Calculated properties

compound; symmetry; system; functional; remark; result; lab value
(100) Cu2InAlS2Se2 surface; C2, #5; slab thickness = 11.0 Å; LDA; doubtful: it includes the strain energy of another functional's geometry; specific surface energy 1.0 J/m2; -
V12Ga2NiPd; Fm-3, #202; -; MACE-MPA-0 (machine-learned potential); -; formation energy per atom -0.2 eV per atom; -
TiV2Sn; P42/mmc, #131; -; r²SCAN; -; density of states N(E) averaged over approximately EF ± 0.4 eV 1.346 states/eV per atom; -
(110) MgMnAu2 surface; P4/mmm, #123; slab thickness = 4.5 Å; PBEsol+SOC; -; specific surface energy 1.1 J/m2; -
PtSiS; Pca21, #29; -; r²SCAN; -; "polycrystalline transverse sound velocity 3.241 km/s; θD^el 422.5 K"; -
tetragonal WO3; P4/ncc; Pt substituting for W, 1 in 8; r²SCAN; doubtful: the cells may differ in a second way, such as a distortion that only some of them made, so their differences needn't come from the stated change; ΔV_atom/V_atom -0.313 %; -
L10 NiFe; P4/mmm; -; PET-OMat-S (machine-learned potential); -; V/N 11 Å³ per atom; volume = 11.49 Å³/atom (diffraction)
Sc5GeSe5; P-1; neutral Ge-on-Sc antisite (site 3 of 3), 33-atom cell; r²SCAN; -; "average outward breathing displacement of the defect's nearest neighbours 0.041 Å; displacement d_max of the most displaced host atom 0.103 Å"; -